tantalum disulphide (Fmm2), orthorhombic Fmm2 starting geometry by HSE06+D3(BJ) => volume per atom 18.4 Å^3/atom [expt.: TaS2 (P63/mmc): volume = 19.18 Å³/atom (diffraction)]
Sc2FeAl4Sn2 (I4/mmm) by LDA => volume per atom 18.1 Å^3/atom
Cu2GeS2Te (Imm2) by r2SCAN => volume per atom 20.9 Å^3/atom
AlB4N5 (I-4) by SevenNet-l3i5 (machine-learned potential) => volume per atom 6.8 Å^3/atom
Co2Ni3 (I4/mmm) by PBEsol => volume per atom 10.4 Å^3/atom
In2Cu2BiSb (P-4m2), P = 2 GPa by r2SCAN => volume per atom 22.3 Å^3/atom
SrAl2ZrO6 (R32) by r2SCAN => volume per atom 10.2 Å^3/atom
Ti3Si (Fm-3m) by revTPSS => volume per atom 15.2 Å^3/atom
GeSb4STe6 (P-3m1) by rev-vdW-DF2 => volume per atom 30.5 Å^3/atom
Nb6NiPt (Pm-3) by HSE06 => volume per atom 16.6 Å^3/atom
NiPt5 (P4/mmm) by PBEsol => volume per atom 14.3 Å^3/atom
Ag3Ga2 (P-3m1) by PET-MAD-S 1.6 (machine-learned potential) => volume per atom 18.8 Å^3/atom
BaSrGeAs2 (P2_1) by MACE-MPA-0 (machine-learned potential) => volume per atom 30.3 Å^3/atom
cobalt phosphoselenide (P2_1/c), (100) plane strained biaxially by +1.2% by HSE06 => volume per atom 15.0 Å^3/atom
Y2Co4Si3P (P4mm), no spin by r2SCAN => volume per atom 14.2 Å^3/atom
ordered Ga0.5Al0.5Se (P-6m2) by LDA => volume per atom 23.7 Å^3/atom
ScRh2NiB (P4/mmm) by r2SCAN => volume per atom 13.1 Å^3/atom
indium(II) selenide (I4/mmm), (001) plane strained biaxially by +1% by PET-OMat-S (machine-learned potential) => volume per atom 26.0 Å^3/atom
ordered Cd0.2Zn0.8Se0.6Te0.4 (Cm) by Stillinger-Weber (force field) => volume per atom 25.9 Å^3/atom
Ni6Ag2Sn4BiSb (P1) by PET-OMat-S (machine-learned potential) => volume per atom 18.1 Å^3/atom
Hf2SnSe6 (R-3) by HSE06+D3 => volume per atom 26.3 Å^3/atom
ordered Sr2AsCl0.5Br0.5 (P1) by MACE-MPA-0 (machine-learned potential) => volume per atom 33.0 Å^3/atom
ThCuPO (P4/nmm), +1% biaxial strain in the (110) plane by PBEsol => volume per atom 15.5 Å^3/atom
Al2TaC2 (C2/m), C2/m site ordering by PBEsol => volume per atom 11.6 Å^3/atom
C2H7N3O2 (P-1), (010) plane strained biaxially by -1.2% by r2SCAN+D3(BJ) => volume per atom 7.5 Å^3/atom [expt.: unstrained C2H7N3O2 (P-1): volume = 7.98 Å³/atom (293 K, diffraction)]
Hf2ZrSiO8 (P-42m) by mBEEF => volume per atom 10.4 Å^3/atom
Ba2Ag4InGe3 (P-4m2) by PBEsol => volume per atom 23.0 Å^3/atom
Ca2VO4 (I4/mmm) by r2SCAN => volume per atom 11.9 Å^3/atom
Mn6Fe3Co2Ni (Cc) by MACE-MPA-0 (machine-learned potential) => volume per atom 10.7 Å^3/atom
MnNi6In (P4/mmm) by PBEsol => volume per atom 11.6 Å^3/atom
ordered Ge0.5Sn0.5S0.5Te0.5 (P4/mmm), P = 2 GPa by PBEsol => volume per atom 24.5 Å^3/atom
RbInS2 (R-3m) by r2SCAN => volume per atom 25.4 Å^3/atom [expt.: RbInS2 (C2/c): volume = 29.33 Å³/atom (diffraction)]